First-principles data

| Compound | Space group | System | Theory | Remark | Result | experimental value |
|---|---|---|---|---|---|---|
| S5 Se1 Sn3 | R3 | -2.25% [11-20] uniaxial strain | HSE06+D3(BJ) | - | V/N 22.0 Å^3/atom | - |
| Hg4 Mg2 S1 Se5 | Cm | biaxial ε_∥ = +1.5%, (100) plane | r²SCAN+D4 | - | total energy per atom referenced to zero strain 2.644 meV per atom; ⟨σ_∥⟩ (tension positive) 1.030 GPa | - |
| intermetallic Co8RhPt | P4/m | - | WC | - | average DOS within approximately ±0.4 eV of the Fermi level 1.243 states/eV per atom; spin polarization ratio near the Fermi energy -52.92 %; max. atomic spin moment m_s 1.774 μB | - |
| PtZn5 | P2/m | - | r2SCAN | - | average DOS within approximately ±0.4 eV of the Fermi level 0.241 states/eV per atom; frequency of the highest optical mode at Γ in the computed cell 211.5 cm-1 | - |
| TiPd2 | I4/mmm | - | r2SCAN | - | enthalpy of formation -0.66 eV per atom | - |
| ScTaO4 | C2/m | - | HSE06 | - | softest optical mode frequency at q = 0 (negative if unstable) 73.11 cm-1 | - |
| Cd2InPN4 | Pmn21 | - | r²SCAN+D4 | - | average electron effective mass 0.19 m_e | - |
| SrCaSc4O8 (strontium calcium scandium oxide) | F-43m | - | PBEsol | - | calculated minimum vertical band gap 3.980 eV | - |
| ordered Cd0.5Hg0.5Te | P-4m2 | - | revM11 | - | calculated bandgap 4.46 eV | - |
| SrAgSn3 | I4mm | - | PBEsol+U | - | calculated bandgap 0.00 eV | - |
| Cs2 S3 Te1 Y2 | P3m1 | biaxial ε_∥ = -4.5%, (0001) plane | MACE-MPA-0 (machine-learned potential) | - | V/N 29.7 Å^3/atom | - |
| Cs2NaTa3O9 (cesium sodium tantalum oxide) | P-3m1 | - | r2SCAN | without LO-TO splitting | highest phonon wavenumber at q = 0 (without LO–TO splitting) 835 cm-1 | - |
| barium cyanamide | R-3m | - | evGW0@r²SCAN | - | calculated bandgap 4.62 eV | - |
| sodium oxide | Pnma | - | r2SCAN | - | enthalpy of formation -1.30 eV per atom | Na2O (α, cubic): formation enthalpy -1.44 eV/atom (298 K) |
| In1 S6 Sb2 Sc1 | R3m | biaxial ε_∥ = -3%, (0001) plane | rVV10 | - | V/N 23.0 Å^3/atom | - |
| Br1 I1 P2 Pb4 | P2/m | - | r2SCAN | - | avg. NN distance at the Pb site (6 neighbors) 3.159 Å | - |
| F2 I1 La1 | R-3m | - | r²SCAN+D3(BJ) | without LO-TO splitting | highest phonon wavenumber at q = 0 (without LO–TO splitting) 354 cm-1 | - |
| Ge2MnSe4 | R-3m | at 3 GPa | r²SCAN+rVV10 | - | softest optical mode frequency at q = 0 (negative if unstable) 45.52 cm-1 | - |
| C1 Ge2 Pb4 Si1 | I-42m | - | PET-MAD-S 1.6 (machine-learned potential) | - | bulk modulus 52 GPa | - |
| Mo6B3C | Amm2 | - | PBEsol | - | enthalpy of formation -0.25 eV per atom | - |
| Cu2ZnPbSe4 (copper zinc lead selenide) | I-42m | - | r2SCAN | - | average DOS within approximately ±0.2 eV of the Fermi level 0.278 states/eV per atom | - |
| TiCr3 | Immm | - | HSE06 | - | average DOS within approximately ±0.2 eV of the Fermi level 0.466 states/eV per atom; average electron speed at the Fermi level 4.879 10⁵ m/s | - |
| GeTe2 | I-42d | - | PBEsol | - | calculated bandgap 0.00 eV | GeTe2 (phase not stated): optical gap 0.82 eV (film, annealed at 100 °C, partly crystallised, Tauc plot) |
| SrZn2 | P4/nmm | - | SevenNet-0 (machine-learned potential) | - | V/N 25.9 Å^3/atom | SrZn2 (Imma): volume 24.28 Å³/atom (diffraction) |
| MgLaCuP2 | P3m1 | -1.6% biaxial strain in the (11-20) plane | r²SCANh+SOC | - | calculated minimum vertical band gap 1.895 eV; total energy per atom referenced to zero strain 5.635 meV per atom; ⟨σ_∥⟩ (tension positive) -2.803 GPa | - |
| Mo1 Se2 Ta1 Te2 | P3m1 | (0001)-plane biaxial strain: +1.6%, cell clamped out of plane | rVV10 | - | average DOS within approximately ±0.2 eV of the Fermi level 0.539 states/eV per atom; total energy per atom referenced to zero strain 6.145 meV per atom; ⟨σ_∥⟩ (tension positive) 2.421 GPa | - |
| tricalcium tungstate | C2/m | [100] axis strained by +3%, remaining dimensions unchanged | PBEsol | - | one-third of the trace of the high-frequency dielectric tensor 4.381; directionally averaged long-wavelength refractive index 2.093 | - |
| ordered Mg0.25Zn0.75Te | Pm | - | r²SCAN+D3(BJ)-ATM | - | static dielectric constant ε_0 9.4 | - |
| MnAlSi | I4mm | - | PET-OMat-S (machine-learned potential) | - | V/N 12.2 Å^3/atom | - |
| Al3 In2 P4 Sb1 | R3m | biaxial ε_∥ = +1%, (11-20) plane | PET-OMat-S (machine-learned potential) | - | total energy per atom referenced to zero strain 1.967 meV per atom; ⟨σ_∥⟩ (tension positive) 1.266 GPa | - |
| Zr2PbGeS6Se2 | Cm | at 3 GPa | r²SCAN+D3(BJ) | - | unit-cell parameter a 13.38 Å; unit cell dimension b 3.651 Å; c 10.63 Å; ρ 5.197 g/cc; ⟨d_NN⟩ 2.374 Å; shortest Ge–neighbor distance in the first coordination shell 2.352 Å | - |
| intermetallic SrMgCdSn2 | F222 | - | r2SCAN | - | average DOS within approximately ±0.4 eV of the Fermi level 0.328 states/eV per atom; frequency of the highest optical mode at Γ in the computed cell 222.1 cm-1 | - |